Simulation summary

Task: estimate the r2SCAN result for trigonal Al2BP3 in #156.
Answer: lattice constant a 3.653 Å, lattice constant c 9.124 Å, density 2.483 g/cm³ and mean distance to the nearest neighbour 2.172 Å

Task: estimate the r2SCAN result for Cr4N in Cmmm (at 5 GPa).
Answer: lattice constant a 5.495 Å, lattice constant b 6.804 Å, lattice constant c 2.712 Å, density 7.271 g/cm³, mean distance to the nearest neighbour 1.913 Å and shortest distance from N to its first shell of neighbours 1.907 Å

In experiments on TaPt2 (Cmcm), a = 8.403, b = 4.785, c = 4.744 Å (diffraction, on the paper's own axes).
Q: What does PBEsol give for orthorhombic TaPt2 in #63?
A: The lattice constant a is 8.394 Å, the lattice constant b is 4.797 Å, the lattice constant c is 4.725 Å, the density is 19.94 g/cm³ and the mean distance to the nearest neighbour is 2.707 Å.

Experimentally, HgCN2 (P21/c) has a = 5.552 Å (diffraction by Liu et al., on the paper's own axes).
Q: What does r2SCAN+rVV10 give for HgCN2 in P21/c (+1.5% biaxial strain in the (010) plane)?
A: The lattice constant a is 5.569 Å, the lattice constant b is 6.913 Å, the lattice constant c is 6.825 Å, the density is 6.533 g/cm³, the mean distance to the nearest neighbour is 1.434 Å and the shortest distance from C to its first shell of neighbours is 1.186 Å.

Q: What does r2SCAN give for orthorhombic YCo2P2 in #69?
A: The lattice constant a is 5.423 Å, the lattice constant b is 5.425 Å, the lattice constant c is 9.350 Å, the density is 6.490 g/cm³, the mean distance to the nearest neighbour is 2.373 Å and the mean distance from Co to its 4 nearest neighbours is 2.224 Å.

Task: estimate the HSE06 result for trigonal BaRhAsO6 in #149.
Answer: lattice constant a 5.046 Å, lattice constant c 5.768 Å, density 5.368 g/cm³ and mean distance to the nearest neighbour 1.939 Å

Task: estimate the r2SCAN result for Mg2STe in I-42d.
Answer: lattice constant a 6.066 Å, lattice constant c 11.99 Å, density 3.135 g/cm³, mean distance to the nearest neighbour 2.549 Å, shortest distance from Te to its first shell of neighbours 2.778 Å and longest distance from Te to its first shell of neighbours 2.778 Å

Task: estimate the r2SCAN result for rhombohedral La2PtAl3 in #166.
Answer: lattice constant a 5.673 Å, lattice constant c 13.67 Å, density 7.244 g/cm³ and mean distance to the nearest neighbour 2.967 Å

Q: What does r2SCAN give for CsClF6 in R-3m (remark: doubtful: two programs disagree under PBEsol)?
A: The lattice constant a is 5.728 Å and the lattice constant c is 15.15 Å.

Q: What does r2SCAN give for rhombohedral InGa5BAs7 in #160 (+1.5% uniaxial strain along [0001])?
A: The lattice constant a is 3.960 Å, the lattice constant c is 69.53 Å, the density is 5.270 g/cm³, the mean distance to the nearest neighbour is 2.396 Å, the shortest distance from Ga to its first shell of neighbours is 2.443 Å and the longest distance from Ga to its first shell of neighbours is 2.472 Å.

Task: estimate the PBEsol result for trigonal LiAcSbH in #156.
Answer: lattice constant a 4.556 Å, lattice constant c 4.506 Å, density 7.311 g/cm³, mean distance to the nearest neighbour 2.375 Å and mean distance from Li to its nearest neighbour 2.119 Å

Task: estimate the r2SCAN result for tetragonal RuPd2PtGe2 in #115.
Answer: lattice constant a 3.891 Å, lattice constant c 6.256 Å, density 11.47 g/cm³, mean distance to the nearest neighbour 2.416 Å and mean distance from Pt to its 8 nearest neighbours 2.611 Å

Q: What does r2SCAN give for orthorhombic GeO2 in #46 (-1% uniaxial strain along [100]) (remark: doubtful: two programs disagree under PBEsol)?
A: The lattice constant a is 10.79 Å, the mean distance to the nearest neighbour is 1.735 Å, the shortest distance from Ge to its first shell of neighbours is 1.726 Å and the longest distance from Ge to its first shell of neighbours is 1.751 Å.

In the lab, Ti2Sn (P63/mmc) shows a = 4.653, c = 5.7 Å (Ni2In type).
Task: estimate the r2SCAN result for hexagonal Ti2Sn in #194.
Answer: lattice constant a 4.734 Å, lattice constant c 5.624 Å, density 6.525 g/cm³ and mean distance to the nearest neighbour 2.759 Å

Q: What does r2SCAN give for orthorhombic HfSn2GeO8 in #47?
A: The lattice constant a is 3.127 Å, the lattice constant b is 6.651 Å, the lattice constant c is 6.686 Å, the density is 7.363 g/cm³ and the mean distance to the nearest neighbour is 1.998 Å.

Task: estimate the HSE06 result for orthorhombic Mg2NiO3 in #71 (-0.5% uniaxial strain along [100]).
Answer: lattice constant a 2.952 Å, lattice constant b 4.195 Å, lattice constant c 8.875 Å, density 4.692 g/cm³, mean distance to the nearest neighbour 2.087 Å and shortest distance from Mg to its first shell of neighbours 2.081 Å